Crystal & Space group & Case & Method & Remark & Result & experiment \\
\hline
SnZrSSe3 & - & two-dimensional crystal, +2% in-plane uniaxial strain perpendicular to the shortest lattice vector, other dimensions fixed & MACE-MPA-0 (machine-learned potential) & - & energy difference ΔE with respect to the unstrained lattice 2.490 meV/atom; in-plane uniaxial stress (+ tensile, − compressive) 0.916 N/m & - \\
MnO & R-3m & -3.6% biaxial strain in the (0001) plane, other dimensions held & rigid-ion Morse (force field) & doubtful & energy difference ΔE with respect to the unstrained lattice 30.00 meV/atom; average in-plane stress (tensile positive) -13.28 GPa & - \\
Sn2GaLu & P4/nmm & - & PBEsol & - & bulk modulus B 68 GPa & - \\
Y3LaSi4 & Cm & Cm configuration, 39% heteroatomic pairs & PET-OMAD-S (machine-learned potential) & - & ΔHf -0.9 eV atom⁻¹ & - \\
Sr10N4SeS3 & P1 & -3% (010) biaxial strain, out-of-plane dimension fixed & rev-vdW-DF2 & - & electron band mass 0.29 mₑ & - \\
Sn2NbTa3Se12 & P1 & - & MACE-MPA-0 (machine-learned potential) & doubtful: it relaxed to a cell whose proportions differ from the given one's by over 8% & shear modulus (VRH average) 6.70 GPa; VRH Young's modulus 16.71 GPa; Poisson's ratio from the Hill-averaged bulk and shear moduli 0.246; polycrystalline longitudinal sound velocity 1.809 km s⁻¹; vt (polycrystal) 1.050 km s⁻¹; Debye temperature from elastic constants 114.7 K & - \\
CePt & Cmcm & +1.2% uniaxial strain along [100] & PBEsol & - & average volume per atom 23 A^3/atom & unstrained CePt (Cmcm): volume = 23.78 Å³/atom (diffraction) \\
BaPbZr2O6 & Amm2 & - & MACE-MPA-0 (machine-learned potential) & without LO-TO splitting & highest-frequency Γ mode without LO–TO splitting 701 cm^-1 & - \\
Hf2S3 & C2/m & - & SevenNet-0 (machine-learned potential) & - & average volume per atom 20 A^3/atom & - \\
Pb2Hg3ZnS6 & P3m1 & - & HSE06 & - & average volume per atom 28 A^3/atom & - \\
CrSrO2 & P4/mmm & - & HSE06 & not the ground state & net spin moment 1.0 μ_B/atom & - \\
hafnium germanate & P-4m2 & - & GW (G0W0@PBE) & - & calculated band gap Eg 2.5 eV & - \\
CdCuAgSiSe4 & I-4 & - & PET-OMat-S (machine-learned potential) & - & bulk modulus B 54 GPa & - \\
GeTiO3 & Pm-3m & - & TM & - & ΔHf -2.1 eV atom⁻¹ & - \\
InGeS3 & P-31m & - & HSE06+D3(BJ) & - & average volume per atom 21 A^3/atom & - \\
cubic perovskite thallium manganese trichloride & Pm-3m & - & r²SCAN & - & net spin moment 0.0 μ_B/atom & - \\
Ni5Co2Fe5 & C2/m & - & r²SCAN & - & shortest Co–neighbor distance in the first coordination shell 2.436 angstrom; longest Co–X distance (X = first-shell neighbor) 2.591 angstrom & - \\
Al3CoAg2Mo2 & P4mm & - & PBEsol & - & ΔHf 0.1 eV atom⁻¹ & - \\
Mo3TaSSe7 & Pm & - & r2SCAN+rVV10 & - & density of states N(E) averaged over approximately EF ± 0.4 eV 0.288 states/eV per atom & - \\
SnCoLa & P4/nmm & - & LDA & - & ΔHf -0.5 eV atom⁻¹ & - \\
C10H14N4O3 & P-1 & - & LDA & - & electron band mass 1.72 mₑ & - \\
Al4CoNb2 & Cm & ferromagnetic (001) sheets with alternating magnetization & HSE06 & - & calculated band gap Eg 0.0 eV & - \\
Ni9Pt2Co & P-3m1 & biaxially strained by +1% in the (0001) plane & r²SCAN & - & average volume per atom 12 A^3/atom & - \\
rutile vanadium(IV) oxide & P42/mnm & -2.4% uniaxial deformation along [110] & r²SCAN & - & a 4.488 angstrom; lattice parameter c 2.861 angstrom; density 4.780 g cm⁻³; avg. NN distance rNN 1.899 angstrom; shortest O–neighbor distance in the first coordination shell 1.883 angstrom; longest O–X distance (X = first-shell neighbor) 1.927 angstrom & unstrained VO2 (rutile type, P42/mnm): a = 4.551, c = 2.851 Å; unstrained VO2 (tetragonal, P42/mnm): density = 4.65 g/cm³ (theoretical density) \\
Mo2Ni7 & C2/m & - & r²SCAN & - & density 9.697 g cm⁻³; avg. NN distance rNN 2.333 angstrom; a 4.440 angstrom; b-axis length 8.015 angstrom; lattice parameter c 6.210 angstrom; β angle of the conventional unit cell 110.9 degrees & - \\
ordered SnS0.5Se0.5 & Pmc21 & - & r2SCAN+rVV10 & - & calculated band gap Eg 0.7 eV & - \\
copper(II) carbodiimide & R-3m & -3% uniaxial deformation along [0001] & TM & - & density of states N(E) averaged over approximately EF ± 0.2 eV 0.472 states/eV per atom; average Fermi velocity 4.001 10⁵ m/s; energy difference ΔE with respect to the unstrained lattice 7.849 meV/atom; uniaxial normal stress (compression negative) -8.119 GPa & - \\
MgZnLa2In2 & C2/m & - & r²SCAN & - & calculated band gap Eg 0.0 eV & - \\
CdGaBiSe & R3m & - & PBEsol & - & lowest Γ-point phonon frequency excluding acoustic modes (imaginary reported as negative) 29.98 cm^-1 & - \\
Cu3Pt2Co & Pmmm & +1.5% (001) biaxial strain, out-of-plane dimension fixed & r2SCAN-L & - & net spin moment 0.4 μ_B/atom & - \\
HfZr2CrC4 & P1 & Cm order & HSE03 & - & calculated band gap Eg 0.0 eV & - \\
Pb5S2SeTe2 & I4mm & +3% (110) biaxial strain, out-of-plane dimension fixed & r²SCAN & - & avg. NN distance rNN 2.928 angstrom; shortest Te–neighbor distance in the first coordination shell 3.099 angstrom; longest Te–X distance (X = first-shell neighbor) 3.796 angstrom & - \\